Calculated properties

trigonal ordered Sc0.25Al0.75N in P3m1, no. 156, pressurized to 16 GPa / GGA-PBEsol (remark: without LO-TO splitting) / highest optical phonon frequency at Γ: 859 cm-1
cubic Cu2O (cuprous oxide) in Pn-3m, no. 224 / PBE+D3 (remark: without LO-TO splitting) / highest optical phonon frequency at Γ: 645 cm-1 [measured: highest zone-centre phonon 605 cm⁻¹ (cuprite, single crystal, infrared reflectance with Kramers-Kronig transformation)]
w-BN in P63mc, +1% uniaxial strain along [0001] / GGA-PBEsol (remark: without LO-TO splitting) / highest optical phonon frequency at Γ: 1109 cm-1 [measured: unstrained BN (hexagonal, AA' stacking, P63/mmc): highest zone-centre phonon 1366 cm⁻¹ (Raman spectroscopy)]
monoclinic GeO7Sc2Sn in Cm, no. 8 / rigid-ion Morse (force field) (remark: doubtful: it relaxed to a cell whose proportions differ from the given one's by over 8%; without LO-TO splitting) / highest optical phonon frequency at Γ: 970 cm-1
rhombohedral ordered Si0.5Ge0.5 in R-3m, no. 166, (10-10) plane strained biaxially by +3%, remaining dimensions unchanged / GGA-PBE (remark: without LO-TO splitting) / highest optical phonon frequency at Γ: 446 cm-1 [measured: Si0.5Ge0.5 (diamond-type random alloy, Fd-3m): highest zone-centre phonon 490 cm⁻¹ (film, 300 K, Raman scattering)]
tetragonal GeInS4Sb in I-4m2, no. 119 / MACE-MPA-0 (machine-learned potential) (remark: without LO-TO splitting) / highest optical phonon frequency at Γ: 268 cm-1
tetragonal ordered GeSe0.5S0.5 in P4/mmm, no. 123 / PET-OMat-S (machine-learned potential) (remark: without LO-TO splitting) / highest optical phonon frequency at Γ: 136 cm-1
BrNZn2, sheet, isotropic in-plane strain of +1% / GGA-PBE (remark: without LO-TO splitting) / highest optical phonon frequency at Γ: 586 cm-1
AgInCl4 in C2/m, -1.5% biaxial strain in the (100) plane / PET-OMAD-S+D3(BJ) (machine-learned potential) (remark: without LO-TO splitting) / highest optical phonon frequency at Γ: 298 cm-1
cubic GePtZr in F-43m, no. 216 / GGA-PBE (remark: without LO-TO splitting) / highest optical phonon frequency at Γ: 201 cm-1
monoclinic ordered AlP0.75As0.25 in Cm, no. 8 / PET-OMat-S (machine-learned potential) (remark: without LO-TO splitting) / highest optical phonon frequency at Γ: 424 cm-1
ordered GaSe0.5S0.5, sheet / r²SCAN (remark: without LO-TO splitting) / highest optical phonon frequency at Γ: 340 cm-1
trigonal MgGeN2 (magnesium germanium nitride) in P3m1, no. 156 / GGA-PBEsol (remark: without LO-TO splitting) / highest optical phonon frequency at Γ: 817 cm-1
orthorhombic AgCuNi2Pd2 in Amm2, no. 38 / MACE-MPA-0 (machine-learned potential) (remark: without LO-TO splitting) / highest optical phonon frequency at Γ: 242 cm-1
monoclinic GeMg2N4Sn in Pc, no. 7 / PET-OMat-S (machine-learned potential) (remark: without LO-TO splitting) / highest optical phonon frequency at Γ: 691 cm-1
GeSiC2 in P-6m2 / r²SCAN+D3(BJ) (remark: without LO-TO splitting) / highest optical phonon frequency at Γ: 941 cm-1